First-principles data

Compound, Symmetry, Functional, Result, observed
Ir3NbY2, P6_3/mmc, DFT-r2SCAN, principal EFG component Vzz at the Y site 2.93 ×10²¹ V/m²; quadrupole asymmetry parameter for yttrium 0.00; principal EFG component Vzz at the Nb site -12.9 ×10²¹ V/m²; quadrupole asymmetry parameter for niobium 0.00; magnitude of e²qQ/h at the Nb site 99.7 MHz; highest zero-field quadrupole resonance frequency of the Nb nuclei 16.6 MHz, -
Ba5Al2As6, Pbam, r²SCAN+rVV10, dE_g/dP -3.1 meV/GPa; calculated band-gap deformation potential dE_g/d ln V 0.13 eV; calculated hydrostatic deformation potential of the lowest direct gap (dE/d ln V) 0.11 eV; bulk modulus under hydrostatic loading 41.8 GPa, -
Np2C3, I-43d, DFT-r2SCAN, calculated Eg^SOC 0.00 eV, -
IrMn2Br8, C2/m, r²SCAN+U+rVV10, calculated band gap 0.00 eV, -
TlNF, P2_1/c, r²SCAN+rVV10, heat of formation -1.25 eV/atom, -
SnBa2AsP, P2_1/m, r²SCAN+rVV10, Bader volume averaged over Ba sites 29.2 Å³; Bader volume averaged over Sn sites 27.5 Å³; Bader volume averaged over As sites 41.5 Å³; Bader volume averaged over P sites 34.4 Å³, -
YBa3As3, P2_1/c, r²SCAN+rVV10, Bader volume averaged over Ba sites 31.6 Å³; Bader volume averaged over Y sites 17.7 Å³; Bader volume averaged over As sites 48.6 Å³, -
ZrSm2Rb2Se6, C2/m, r²SCAN+rVV10, electron DOS effective mass 1.0 m0; NC (300 K) 2.5e+19 cm^-3; gap to the next-higher conduction band 0.26 eV; mh* 0.70 m0; density-of-states mass md* for holes 1.4 m0; effective valence band density of states (300 K) 4.3e+19 cm^-3, -
Al3LaCaO7, Cmm2, DFT-r2SCAN, lanthanum 5d occupation number per atom 1.1; occupied La 5d band center relative to the valence band maximum -2.07 eV; lanthanum 4f occupation number per atom 0.2; occupied La 4f band center relative to the valence band maximum -1.29 eV; aluminum 3p occupation number per atom 0.7; occupied Al 3p band center relative to the valence band maximum -2.83 eV, -
SrLiSb, Pnma, r²SCAN+rVV10, atomic volume 27.1 Å^3/atom, volume 27.29 Å³/atom (diffraction)
Cu4Zr3, I4/mmm, DFT-r2SCAN, reflectance at 450 nm 57 %; reflectance at 550 nm 55 %; reflectance at 633 nm 55 %; reflectance at 650 nm 56 %, -
Rh3MnLa2Ge4, P-4m2, DFT-r2SCAN, avg. Bader charge (La) 1.58 e; avg. Bader charge (Mn) 0.55 e; avg. Bader charge (Rh) -0.91 e; avg. Bader charge (Ge) -0.24 e, -
SiSe, C2, r²SCAN+rVV10, Pugh's ratio B/G 2.39; speed of longitudinal sound waves 3.38 km s⁻¹; transverse sound velocity 1.75 km s⁻¹; Debye-averaged speed of sound 1.96 km s⁻¹; θ_Debye 196 K; minimum lattice contribution to the thermal conductivity 0.43 W/m-K, -
Mo3KS3, P6_3/m, r²SCAN+rVV10, Bader volume averaged over K sites 20.3 Å³; Bader volume averaged over Mo sites 14.0 Å³; Bader volume averaged over S sites 27.5 Å³, -
Mn7VP12O48, P1, r²SCAN+U, local magnetic moment on V 0.05 μB, -
MgNa2Rb3F9, P-3m1, DFT-HSE06, calculated band gap in one spin channel 9.16 eV, -